Simulation summary

GGA-PBE gives cubic lithium selenide (Li₂Se) (space group Fm3̄m) a calculated Eg^dir of 3.701 eV.

GGA-PBEsol predicts that tetragonal HfTiCN (space group P4/mmm) (cell parameters taken from HfZrCN) has an average DOS within approximately ±0.2 eV of the Fermi level of 0.323 states/eV per atom, a Fermi velocity averaged over the Fermi surface of 6.229 10⁵ m/s, a free-carrier plasma energy averaged over all directions of 5.439 eV, an ab-plane unscreened plasma frequency of 5.347 eV, an ωp ∥ c of 5.620 eV and a ρ0λ averaged over transport directions of 11.04 10⁻¹⁶ Ω m².

GGA-PBEsol gives phenacite-type germanium(IV) nitride (P63 before optimization) a ΔE (vs. P31c phase) of 2.03 meV atom⁻¹.

rev-vdW-DF2 predicts that trigonal PbZrNAs (space group P3m1) has a lattice parameter a of 3.466 Å, a c of 8.596 Å, a crystal density of 7.191 g/cm3, a ⟨dNN⟩ of 2.444 Å, a minimum first-shell coordination distance d_min of As of 2.679 Å and a longest center-to-vertex distance in the As coordination polyhedron of 2.679 Å.

Experimentally, TiO2 (P42/mnm) has a volume of 10.39 Å³/atom (diffraction). PET-OMat-S (machine-learned potential) gives rutile TiO2 (space group P42/mnm) an average volume per atom of 10.7 Å^3/atom.

GGA-PBE predicts that AlP (space group P-6m2) has an average DOS within approximately ±0.2 eV of the Fermi level of 0.312 states/eV per atom, a Fermi velocity averaged over the Fermi surface of 11.27 10⁵ m/s and a ΔE relative to the ZB phase of 486.9 meV atom⁻¹.

GGA-PBEsol predicts that monoclinic CoCuAl₂ (space group P2/m) has a crystal density of 5.865 g/cm3, a ⟨dNN⟩ of 2.512 Å, a lattice parameter a of 4.210 Å, a lattice parameter b of 2.743 Å, a c of 4.626 Å and a β (conventional cell) of 110.8 degrees.

Experiment gives GaAlO3 (alloy, R-3c) a band gap of 6.45 eV (film, XPS energy-loss onset). GGA-PBE predicts that orthorhombic GaAlO₃ (space group Pmn2₁) (-1% equibiaxial strain in (001)) has a calculated bandgap of 2.31 eV.

vdW-DF2 predicts that tetragonal Cu₂GaAlS₄ (space group I4̄) (+2.25% equibiaxial strain in (001)) has a calculated bandgap of 0.77 eV.

LDA gives orthorhombic Ni₂GaBi (space group Pmc2₁) (ε_[001] = -2.4%, uniaxial) an average volume per atom of 15.5 Å^3/atom.

Experiment gives SnO2 (P42/mnm) a formation enthalpy of -577.6 kJ/mol (298 K). r²SCAN gives rutile stannic oxide a formation energy per atom of -1.88 eV per atom.

GGA-PBEsol gives trigonal KZnLaH₆ (space group P3m1) (shear strain of +3% between the [0001] and [11̄00] directions) (remark: without LO-TO splitting) a maximum zone-center phonon frequency (no LO-TO splitting) of 1307 1/cm.

PET-MAD-S 1.6 (machine-learned potential) gives orthorhombic STiO₄ (space group Cmmm) (remark: without LO-TO splitting) a maximum zone-center phonon frequency (no LO-TO splitting) of 664 1/cm.

GGA-PBEsol predicts that 21R-silicon carbide ((101̄0) plane strained biaxially by +1.6%, remaining dimensions unchanged) has a ⟨dNN⟩ of 1.898 Å, a minimum first-shell coordination distance d_min of C of 1.897 Å and a longest center-to-vertex distance in the C coordination polyhedron of 1.922 Å.

GGA-PBE gives monoclinic CrMn₃O₈ (space group C2/m) (ε_[001] = -0.8%, uniaxial) an average volume per atom of 9.4 Å^3/atom.

SevenNet-0+D3(BJ) (machine-learned potential) gives 3R-MoSSe (space group R3m) (+1% biaxial strain in the (0001) plane) an average volume per atom of 18.6 Å^3/atom.